Computed values

Formula & Space group & Case & measured & Method & Remark & Result \\
\hline
Be₂Si₂As₃P & No. 6 & - & - & RPBE & - & electronic DOS in a window of about ±0.4 eV centered on the Fermi energy 0.069 states/eV per atom \\
MgBC & No. 187 & Cl-for-B substitution (Cl_B), 25% Cl & - & WC & doubtful: the average over energy may be far from the value at the Fermi level itself, and can even change the other way & electronic DOS in a window of about ±0.4 eV centered on the Fermi energy 0.006 states/eV per atom \\
SnW₂NbS₈ & No. 187 & Se-for-S substitution (Se_S) (site 2 of 4), 1 in 24 & - & GFN1-xTB (tight binding) & doubtful: it relaxed to a cell whose proportions differ from the given one's by over 8% & electronic DOS in a window of about ±0.4 eV centered on the Fermi energy 0.286 states/eV per atom \\
MoW₂NbSe₈ & No. 156 & Sb-for-W substitution (Sb_W) (site 2 of 2), 1 in 8 & - & GFN1-xTB (tight binding) & doubtful: it relaxed to a cell whose proportions differ from the given one's by over 8% & electronic DOS in a window of about ±0.4 eV centered on the Fermi energy 0.382 states/eV per atom \\
Nb2SC MAX phase & P63/mmc & - & - & LAK & - & electronic DOS in a window of about ±0.4 eV centered on the Fermi energy 0.410 states/eV per atom \\
VRb₄S₄ & No. 215 & neutral interstitial S (Sᵢ), 36-atom cell & - & r2SCAN meta-GGA & - & electronic DOS in a window of about ±0.4 eV centered on the Fermi energy 0.269 states/eV per atom; spin polarization near E_F 51.68 %; M_tot per cell 2.071 μ_B; max. atomic spin moment m_s 0.996 μ_B \\
fcc Co & - & - & Co (cubic close-packed (fcc), nanocrystalline, Fm-3m): ordered moment 1.8 μB (film, 21.6 nm, for Co, 300 K, SQUID magnetometry) & DFT (PBEsol) & - & electronic DOS in a window of about ±0.4 eV centered on the Fermi energy 1.144 states/eV per atom; spin polarization near E_F -61.61 %; max. atomic spin moment m_s 1.611 μ_B \\
InB₃N₂P₂ & No. 8 & - & - & DFT (PBE) & - & electronic DOS in a window of about ±0.4 eV centered on the Fermi energy 0.183 states/eV per atom \\
IrPtSi₂ (100) & No. 31 & 7.1 Å film & - & DFT (PBEsol) & - & electronic DOS in a window of about ±0.4 eV centered on the Fermi energy 0.439 states/eV per atom \\
TaWSi4 & C2/m & neutral Si-on-W antisite, 36-atom cell & - & DFT-LDA & - & electronic DOS in a window of about ±0.4 eV centered on the Fermi energy 0.238 states/eV per atom \\
VTiSrBaO₆ & No. 47 & - & - & DFT (PBE) & - & electronic DOS in a window of about ±0.4 eV centered on the Fermi energy 0.238 states/eV per atom; spin polarization near E_F 69.46 % \\
Ti₄TaHf₃Si₈ & No. 6 & - & - & DFT (PBEsol) & - & electronic DOS in a window of about ±0.4 eV centered on the Fermi energy 0.393 states/eV per atom \\
Cd₃Ni₃S₄ & No. 6 & - & - & DFT (PBEsol) & doubtful & electronic DOS in a window of about ±0.4 eV centered on the Fermi energy 0.376 states/eV per atom \\
PdSe₂ & No. 205 & - & - & DFT (PBEsol) & - & electronic DOS in a window of about ±0.4 eV centered on the Fermi energy 0.573 states/eV per atom \\
AuLa & No. 63 & K-for-La substitution (K_La), 1 in 12 & - & vdW-DF-C09 & - & electronic DOS in a window of about ±0.4 eV centered on the Fermi energy 0.830 states/eV per atom \\
NaCl-type LaAs & - & - & - & rSCAN & - & electronic DOS in a window of about ±0.4 eV centered on the Fermi energy 0.090 states/eV per atom \\
Si9C & R3m & B substituting for C, 1 in 4 & - & GFN1-xTB (tight binding) & - & electronic DOS in a window of about ±0.4 eV centered on the Fermi energy 0.119 states/eV per atom \\
Ti₆CN₅ & No. 65 & neutral missing Ti atom (V_Ti) (site 4 of 4), 24-atom cell & - & WC & - & electronic DOS in a window of about ±0.4 eV centered on the Fermi energy 0.300 states/eV per atom \\
ordered BaSi₀.₅Ge₁.₅ & No. 44 & - & - & DFT (PBEsol) & - & electronic DOS in a window of about ±0.4 eV centered on the Fermi energy 0.358 states/eV per atom; mixing enthalpy with respect to I41/amd BaGe₂ and I41/amd BaSi₂ 5.635 meV atom⁻¹ \\
Cu₂ThH₂ & No. 191 & neutral missing Cu atom (V_Cu), 30-atom cell & - & r2SCAN+SOC & - & electronic DOS in a window of about ±0.4 eV centered on the Fermi energy 0.411 states/eV per atom \\
epsilon-Fe2N-type W₂C & - & neutral missing C atom (V_C) (site 1 of 2), 27-atom cell & - & DFT (PBEsol) & - & electronic DOS in a window of about ±0.4 eV centered on the Fermi energy 0.490 states/eV per atom \\
ordered Sn₀.₁Si₀.₄Ge₀.₅ & No. 8 & B-for-Si substitution (B_Si) (site 4 of 4), 1 in 12 & - & DFT (PBEsol) & - & electronic DOS in a window of about ±0.4 eV centered on the Fermi energy 0.090 states/eV per atom \\
WTiZr₂Hf₂N₆ & No. 5 & - & - & vdW-DF-cx & - & electronic DOS in a window of about ±0.4 eV centered on the Fermi energy 0.367 states/eV per atom; mixing enthalpy with respect to Imm2 HfZrTiN₃ and Imm2 HfZrWN₃ -11.62 meV atom⁻¹ \\
NbSiC₂ & No. 156 & N-for-C substitution (N_C) (next to 3 Nb and 1 Si), 25% N & - & TPSS & - & electronic DOS in a window of about ±0.4 eV centered on the Fermi energy 0.380 states/eV per atom \\
SiC & No. 5 & neutral Si-on-C antisite defect (Si_C) (site 1 of 3), 30-atom cell & - & DFT (PBEsol) & - & electronic DOS in a window of about ±0.4 eV centered on the Fermi energy 0.195 states/eV per atom \\
AuAg & No. 166 & In-for-Ag substitution (In_Ag), 1 in 16 & - & optB88-vdW & - & electronic DOS in a window of about ±0.4 eV centered on the Fermi energy 0.270 states/eV per atom \\
TiTa3C4 & Pmmm & Hf substituting for Ta (site 2 of 2), 1 in 12 & - & AM05 & - & electronic DOS in a window of about ±0.4 eV centered on the Fermi energy 0.302 states/eV per atom \\
Hf4C3N & Cmmm & - & - & DFT (PBEsol) & - & electronic DOS in a window of about ±0.4 eV centered on the Fermi energy 0.178 states/eV per atom \\
ordered Mg₀.₅Zn₀.₅Se & No. 123 & - & - & DFT (PBEsol) & doubtful & electronic DOS in a window of about ±0.4 eV centered on the Fermi energy 0.131 states/eV per atom \\
Co₂P & No. 139 & neutral missing Co atom (V_Co), under +1.5% of biaxial strain in the (001) plane, 24-atom cell & - & r2SCAN+rVV10 & - & electronic DOS in a window of about ±0.4 eV centered on the Fermi energy 0.565 states/eV per atom \\
Al₃CuCoIr & No. 99 & - & - & DFT (PBEsol) & - & electronic DOS in a window of about ±0.4 eV centered on the Fermi energy 0.296 states/eV per atom; spin polarization near E_F 1.41 %; max. atomic spin moment m_s 0.389 μ_B \\
C11b WSi₂ & - & - & - & RPBE & - & electronic DOS in a window of about ±0.4 eV centered on the Fermi energy 0.115 states/eV per atom \\